Calculated properties

DFT (r2SCAN) run on K2AgSbO4 (P4/mmm), (211) surface finished: surface formation energy = 0.74 J m⁻²
r2SCANh run on Bi3Ge5BTeO18 (P1) finished: volume per atom = 14.0 Å^3/atom
DFT (r2SCAN) run on VMnSi4 (P6_422) finished: E_form = -0.33 eV per atom
r2SCAN+rVV10 run on BC9N2 (Pm) finished: magnetic moment = 0.01 μB per atom
r2SCAN+rVV10 run on ordered BeSn0.5Si0.5As2 (I-4) finished: volume per atom = 20.4 Å^3/atom
r2SCAN+U+rVV10 run on Sr3CuO2(O2)2 (P2_1/c) finished: B0 = 98 GPa
DFT (r2SCAN) run on LaSc2O4 (Cmcm) finished: volume per atom = 12.8 Å^3/atom
B3LYP run on Sr15LuCu31PdO32 (Pm) finished: volume per atom = 16.0 Å^3/atom
DFT (r2SCAN) run on BeSc2CO2 (P6_3mc) finished: E_form = -2.31 eV per atom
r2SCAN+rVV10 run on BaW3ReN5 (P4mm) finished: magnetic moment = 0.00 μB per atom
r2SCAN+rVV10 run on U4N7 (Fd-3m) (remark: with spin-orbit coupling) finished: energy relative to competing phases = 52 meV atom⁻¹
r2SCAN+U, scaled to measurement run on Sr3Al2F12 (Ia-3d) finished: photoluminescence (PL) emission energy of divalent manganese from r2SCAN with a Hubbard U correction = 2.26 eV
r2SCAN+D4 run on titanium(IV) telluride (R3m) finished: volume per atom = 28.2 Å^3/atom [observed: TiTe2 (P-3m1): volume = 26.76 Å³/atom (diffraction)]
DFT (r2SCAN) run on Co7Si18 (C2/m) finished: mass per unit volume = 4.66 g/cm^3, energy relative to competing phases = 83 meV atom⁻¹, cohesive energy = 4.94 eV per atom, DOS at EF = 0.28 per eV per atom
HSE06, on the structure from r2SCAN, of the electrons alone, at long wavelengths run on M-type GdTaO4 (C2/c) finished: optical birefringence = 0.107, RI = 2.039
DFT (r2SCAN) run on NdErNi (Cmcm) finished: shear modulus of elasticity = 21 GPa, elastic modulus (E) = 55 GPa
DFT (r2SCAN) run on HfNi4P4 (P4/mmm) finished: E_form = -0.64 eV per atom
r2SCAN+rVV10 run on Bi23MoAs8Te24 (Cm) finished: energy relative to competing phases = 103 meV atom⁻¹, DOS at EF = 0.00 per eV per atom
a fit to the RPA's screening (on r2SCAN's bands) run on sodium lanthanum titanate (Cmcm) finished: range-separation parameter = 1.40 Å⁻¹
hybrid DFT (HSE06) run on Rb3Zr2I7 (Pmma) finished: calculated minimum direct energy gap = 1.22 eV
DFT (r2SCAN) run on Ba13Bi11O36 (P-1) finished: volume per atom = 16.7 Å^3/atom
DFT (r2SCAN) run on copper(I) hexafluoroarsenate (R-3), non-spin-polarized finished: volume per atom = 12.9 Å^3/atom
RPBE against the same mixture run on NbPS (Immm), compare: mixture finished: E_RPBE(compound) − E_RPBE(competing-phase mixture) = 76 meV atom⁻¹
DFT (r2SCAN) run on hcp elemental ruthenium (P6_3/mmc) finished: magnetic moment = 0.00 μB per atom
r2SCAN+U run on MgNiO2 (R-3m) finished: E_form = -2.14 eV per atom
DFT (r2SCAN) run on Sc2Zr7O2N8 (R-3m) finished: E_form = -2.19 eV per atom
r2SCAN+U run on La4Co3WO12 (P21/c) finished: largest local moment = 2.58 μ_B, saturation magnetisation μ_0M_s = 0.00 T, E(lowest non-FM order) − E(FM) = -47 meV per magnetic atom
DFT (r2SCAN) run on Co9Ru9InGaAl16 (Pmmm) finished: volume per atom = 12.6 Å^3/atom
r2SCAN+rVV10 run on Ge3Ir2Te3 (R-3) finished: shear modulus of elasticity = 72 GPa, elastic modulus (E) = 177 GPa
DFT (r2SCAN) run on CaNb2Se4 (Pbcn), (100) surface (remark: may be polar) finished: surface formation energy = 1.01 J m⁻²
r2SCAN+rVV10 run on ordered In0.875Al0.125S (Pm) finished: magnetic moment = 0.00 μB per atom
DFT (r2SCAN) run on Mg2AuI5 (C2/m) finished: volume per atom = 37.5 Å^3/atom